Simulation summary

Calculations on the (010) face of orthorhombic Ba2LaO3 [Immm, no. 71] with r2SCAN meta-GGA yield a surface energy of 0.4 J/m².
Calculations on tetragonal AgInTe4Zn2 [I-42m, no. 121] with HSE06 hybrid DFT yield a complexity factor of the electrons in HSE06 of 0.9, an electron mass in HSE06, in the lightest direction of 0.11 mₑ, an electron mass in HSE06, in the heaviest direction of 0.11 mₑ, a least vertical distance from the electrons' band to the next, near its edge, in HSE06 of 1.31 eV, an assured complexity factor of the electrons in HSE06 of 0.9 and an assured density-of-states mass of the electrons in HSE06 of 0.10 mₑ.
Calculations on the (100) surface of Rb2LiTbCl6 [Fm-3m] with r2SCAN meta-GGA yield a surface energy of 0.2 J/m².
Calculations on tetragonal BaN2Zr [P4/nmm, no. 129] with r2SCAN meta-GGA yield a shear modulus of 42 GPa and a Young's modulus of 113 GPa.
Calculations on monoclinic LiVO3 [C2/c] with r2SCAN+U yield a calculated band gap of 3.5 eV. In the lab, it shows a band gap of 3.1 eV (powder, 295 K, diffuse reflectance).
Calculations on trigonal O2Sn [P-3m1, no. 164] with r2SCAN+rVV10 yield a shear modulus of 41 GPa and a Young's modulus of 104 GPa. Measurements on O2Sn (P42/mnm) find a shear modulus of 98 GPa (polycrystal, ultrasonic) and a Young's modulus of 263 GPa (298 K).
Calculations on triclinic Cu3O14V4Zn [P1, no. 1] (temperature: 100) with Boltzmann equation in r2SCAN+U yield a mean width of the phonons, as a share of their frequency, at 100 K by the Boltzmann equation in r2SCAN+U of 1.46 % and a share of the lattice thermal conductivity that is tunnelling between modes at 100 K by the Boltzmann equation in r2SCAN+U of 4.70 %.
With r2SCAN+U, we obtain for sarcopside Fe3O8P2 [P21/c, no. 14] a formation energy of -2.2 eV per atom.
Calculations on hexagonal O19Ta7Y [P-6c2, no. 188] with r2SCAN meta-GGA yield a free path beyond which half of the heat is carried at 300 K by the Boltzmann equation in r2SCAN of 14.0 nm, a mean lattice thermal conductivity with one isotope of each element at 300 K by the Boltzmann equation in r2SCAN of 2.32 W/(m K) and a share of the heat-carrying phonons' scattering that is by four-phonon collisions at 300 K by the Boltzmann equation in r2SCAN of 15.1 %.
With r2SCAN meta-GGA, we obtain for hR24-B3W a shear modulus of 254 GPa and a Young's modulus of 595 GPa.
With full matrix elements in PBEsol, on HSE06's bands, we obtain for cubic BeCd3S4 [P-43m, no. 215] (carriers: holes) a hole mobility from full matrix elements of 12 cm²/(V s).
Calculations on BiCuTe2 [P3m1] (temperature: 300) with r2SCAN meta-GGA yield a lattice thermal conductivity in its best direction at 300 K by the Boltzmann equation in r2SCAN of 1.30 W/(m K), a mean lattice thermal conductivity with one isotope of each element at 300 K by the Boltzmann equation in r2SCAN of 1.19 W/(m K), a share of the heat-carrying phonons' scattering that is by four-phonon collisions at 300 K by the Boltzmann equation in r2SCAN of 13.7 %, a free path beyond which half of the heat is carried at 300 K by the Boltzmann equation in r2SCAN of 32.2 nm, a lattice thermal conductivity along a at 300 K by the Boltzmann equation in r2SCAN of 1.30 W/(m K) and a lattice thermal conductivity along b at 300 K by the Boltzmann equation in r2SCAN of 1.30 W/(m K).
Calculations on the (110) face of Ruddlesden–Popper O7Sr3Ti2 with r2SCAN+rVV10 yield a surface energy of 1.3 J/m².
Calculations on Cu2NiSiO5 [C2/m] with r2SCAN+U yield a net magnetic moment of 0.0 μB per atom.
Calculations on monoclinic Ge2O7Sc2 [P21/c, no. 14] with G0W0 with spin-orbit coupling yield a calculated band gap of 7.0 eV.
With r2SCAN+rVV10, we obtain for the (110) face of L21 MgNi2Sb (no spin) a surface energy of 1.1 J/m².
With r2SCAN meta-GGA, we obtain for columbite-type MgNb2O6 a lattice thermal conductivity in its best direction at 600 K by the Boltzmann equation in r2SCAN of 4.34 W/(m K).
Calculations on trigonal BaSn2 [P-3m1, no. 164] with rev-vdW-DF2 yield a formation energy of -0.7 eV per atom.
With HSEsol, we obtain for rhombohedral GeIn4Se8 [R3m, no. 160] a calculated band gap of 0.1 eV.
With G0W0 from r2SCAN, we obtain for tetragonal Au2V3 [I4/mmm, no. 139] a lifetime of electrons at 2 eV by G0W0 of 4.7 fs, an inelastic mean free path of electrons at 2 eV by G0W0 of 0.7 nm, an inelastic mean free path of electrons at 5 eV by G0W0 of 0.78 nm, a lifetime of holes at 2 eV by G0W0 of 5.0 fs and an inelastic mean free path of holes at 2 eV by G0W0 of 0.9 nm.
Calculations on CaV2O6 [C2/m] with Boltzmann equation in r2SCAN yield a share of the lattice thermal conductivity that is tunnelling between modes in r2SCAN at 300 K of 10.81 %, a ratio of the best direction's lattice thermal conductivity to the worst's at 300 K by the Boltzmann equation in r2SCAN of 3.68, a lattice thermal conductivity in its worst direction at 300 K by the Boltzmann equation in r2SCAN of 1.87 W/(m K), a mean width of the phonons, as a share of their frequency, in r2SCAN at 300 K of 3.8 % and a mean lattice thermal conductivity at 300 K by the Boltzmann equation in r2SCAN of 4.06 W/(m K).
Calculations on tetragonal AlInNa2Te4 [I-4, no. 82] with r2SCAN, harmonic yield a lowest optical phonon at Γ (negative if imaginary) by r2SCAN of 37 cm⁻¹, a highest phonon at Γ without the LO shift by r2SCAN of 314 cm⁻¹, a lowest phonon among the waves that double the cell (negative if imaginary) by r2SCAN of 13 cm⁻¹, a most imaginary phonon (negative, or 0 if there is none) by r2SCAN of 0 cm⁻¹, a top of the phonon spectrum by r2SCAN of 331 cm⁻¹ and a mean phonon frequency by r2SCAN of 127 cm⁻¹.
Calculations on orthorhombic Al2B2CoFe2 [Cmmm, no. 65] with r2SCAN meta-GGA yield a volume of 10 Å³ per atom.
Calculations on monoclinic Co4Ga11Zn [P2/m, no. 10] (temperature: 300) with Boltzmann equation in PET-MAD, on a structure that the potential relaxed and DFT didn't yield a mean width of the phonons, as a share of their frequency, at 300 K by the Boltzmann equation in a learned potential of 1.83 %, a share of the lattice thermal conductivity that is tunnelling between modes at 300 K by the Boltzmann equation in a learned potential of 8.94 %, a share of the heat-carrying phonons' scattering that is by four-phonon collisions at 300 K by the Boltzmann equation in a learned potential of 7.8 % and a free path beyond which half of the heat is carried at 300 K by the Boltzmann equation in a learned potential of 28.7 nm.